Calculated properties

We ran r2SCAN meta-GGA on monoclinic iron monostannide (C2/m, no. 12) (ferromagnetic) and found that its net magnetization is 1.06 μB/atom. We ran GGA-PBEsol on orthorhombic FeRhNi4 intermetallic (Amm2, no. 38) (+1% (001) biaxial strain) and found that its net magnetization is 1.04 μB/atom. We ran rVV10 on monoclinic VNiCl4I2 (C2/m, no. 12) and found that its net magnetization is 0.37 μB/atom. We ran MVS on cubic chromium palladium aluminum sulfide Cr4PdAlS8 (F-43m, no. 216) (UUDD spin arrangement) and found that its net magnetization is 0.00 μB/atom. We ran r2SCAN meta-GGA on Sc5HfMn4 (P4/mmm) and found that its net magnetization is 1.29 μB/atom. When trigonal barium manganese osmium oxide BaMnOsO6 (P312, no. 149) is calculated with HSE06 hybrid DFT (remark: doubtful), the net magnetization is 0.11 μB/atom. In the lab, BiFeO3 (perovskite) shows a saturation moment per atom of 0.01 μB (in a saturating field, 5 K, weak ferromagnetism of canted antiferromagnet, epitaxial film, SQUID magnetometry). When tetragonal bismuth ferrite is calculated with rSCAN, the net magnetization is 0.00 μB/atom. We ran HSE06 hybrid DFT on tetragonal Co2NiAl intermetallic (P4/mmm, no. 123) and found that its net magnetization is 0.84 μB/atom. When tetragonal Eu2Zn7Al intermetallic (P-4m2, no. 115) is calculated with GGA-PBEsol, the net magnetization is 1.38 μB/atom. When monoclinic CoCu5 intermetallic (C2/m, no. 12) is calculated with OFR2, the net magnetization is 0.26 μB/atom. When TiMn2Se6 (P-3m1) is calculated with DFT-LDA, the net magnetization is 0.64 μB/atom. We ran HISS on tetragonal Ta2FeCu intermetallic (P4/mmm, no. 123) (cell parameters taken from Hf2FeCu) and found that its net magnetization is 0.66 μB/atom. When rhombohedral Mn7S2Te5 (R3m, no. 160) is calculated with r2SCAN meta-GGA, the net magnetization is 2.50 μB/atom. We ran GGA-PBEsol on orthorhombic manganese iron germanide MnFeGe (Pmmn, no. 59) (under biaxial strain of +2.4% in the (001) plane, other dimensions fixed) and found that its net magnetization is 1.63 μB/atom. As measured, TmAl2 (Fd-3m) has a saturation moment per atom of 2.137 μB (2 K, SQUID magnetometry). We ran rSCAN on TmAl2 (Fd-3m) and found that its net magnetization is 0.51 μB/atom. We ran rVV10 on VMnSe5 (P21/m) (on the lattice of NbMnSe5) and found that its net magnetization is 0.57 μB/atom.